Calculated properties

Crystal	Space group	System	Method	Remark	Result	experiment
ZnAs2Te	R3m, #160	under biaxial strain of +0.5% in the (0001) plane	PET-MAD-S 1.6+D3(BJ) (machine-learned potential)	-	volume per atom 25.3 Å³ per atom	-
GeSe	I4/mmm	-	r²SCAN+rVV10	-	reflectivity R(λ = 589 nm) 62.51 %; index of refraction n for 589 nm light 4.635; extinction coefficient at 589 nm 4.207; index of refraction n for 193 nm light 0.930; extinction coefficient at 193 nm 1.478	GeSe (Pnma): refractive index = 4.25 (at 589 nm)
HfZrCo2B6	C2/m, #12	-	MACE-MPA-0 (machine-learned potential)	without LO-TO splitting	ω_max(Γ) 767 cm-1	-
Ti5Mo3C2N2	C2	-	PBEsol+DMFT	-	highest long-lived on-site d-electron moment in the paramagnetic (PM) phase 0.115 μ_B; max. d-shell μ_inst 1.764 μ_B; quasiparticle mass enhancement 1/Z 1.178	-
Ti5Ni3	Im-3m, #229	-	HSE06 hybrid DFT	-	E_form -0.11 eV per atom	-
SnGeSeTe	Pmmm, #47	P = 1 GPa	DFT (PBEsol)	-	theoretical energy gap 0.00 eV	-
IrPdGe	P4/nmm	-	DFT (PBEsol)	-	volume per atom 15.4 Å³ per atom	-
In6BP2Sb5	R3m, #160	-	PET-MAD-S 1.6 (machine-learned potential)	without LO-TO splitting	ω_max(Γ) 682 cm-1	-
TlAu2PO4	I-42m, #121	-	MVS	-	strong-absorption edge at α = 10 × 10⁴ cm⁻¹ 2.447 eV; reflectivity R(λ = 589 nm) 20.80 %; index of refraction n for 589 nm light 2.673; extinction coefficient at 589 nm 0.086; index of refraction n for 193 nm light 2.253; extinction coefficient at 193 nm 1.050	-
MgGa	C2/m, #12	ε_[001] = +0.8%, uniaxial	DFT (PBEsol)	-	volume per atom 19.0 Å³ per atom	unstrained MgGa (I41/a): volume = 19.16 Å³/atom (diffraction)
C3H5AuClN	P21/m	at 2 GPa	r²SCAN+D3(BJ)	-	a-axis lattice constant 4.057 Å; lattice constant b 5.933 Å; mass density 4.056 g/cm^3; mean NN distance 1.284 Å; minimum first-shell distance around H 1.086 Å; maximum first-shell H–neighbour separation r_max 1.092 Å	C3H5AuClN (P21/m): a = 4.463, b = 6.301, c = 10.063 Å (single crystal, 203 K, single-crystal X-ray diffraction, on the paper's own axes)
Ba2GaNbO6	P4/mmm, #123	ε_[100] = -1.6%, uniaxial	HSE06 hybrid DFT	-	volume per atom 13.1 Å³ per atom	-
In4Sn4BiSb3	Pm	-	MS0	-	density of states within about 0.4 eV of the Fermi energy 0.424 states/eV per atom	-
chalcopyrite ZnSiP2	I-42d, #122	under biaxial strain of +1.6% in the (001) plane	TASK	-	electron effective mass 0.37 m_e	unstrained ZnSiP2 (I-42d): electron mass = 0.11 m_e (300 K, Hall effect)
C8H12P4	P-1, #2	P = 3 GPa	rVV10	-	maximum first-shell C–neighbour separation r_max 1.559 Å; volumetric change -15.59 %	-
SrAlB2O6	R-3, #148	P = 8 GPa	MACE-MPA-0 (machine-learned potential)	doubtful: it relaxed to a cell whose proportions differ from the given one's by over 8%	volume per atom 10.7 Å³ per atom	-
Ru2Co3Si10	R-3m, #166	-	DFT (PBEsol)	-	E_form -0.48 eV per atom	-
Sc4InAl2N7	R-3m, #166	-	SevenNet-0+D3(BJ) (machine-learned potential)	-	compression modulus 242 GPa	-
Co3PdNi2	P2/m, #10	-	DFT (PBEsol)	-	E_form 0.07 eV per atom	-
CaMnAsH	P4/nmm	at 15 GPa	DFT (PBEsol)	-	volumetric change -14.64 %	-
Sn3Si5C8	P3m1, #156	P = 1.5 GPa	DFT-LDA	-	density of states within about 0.4 eV of the Fermi energy 0.185 states/eV per atom	-
TiSeTe	P2_1/m, #11	-	MS0	doubtful: it includes the strain energy of another functional's geometry	E_form -0.97 eV per atom	-
MgTlO6Cl	P312, #149	-	DFT (PBEsol)	-	lowest zone-center optical phonon frequency (negative if imaginary) 48.89 cm-1	-
Hg2SeS	P-4m2, #115	-	r2SCAN meta-GGA	doubtful	E_form -0.21 eV per atom	-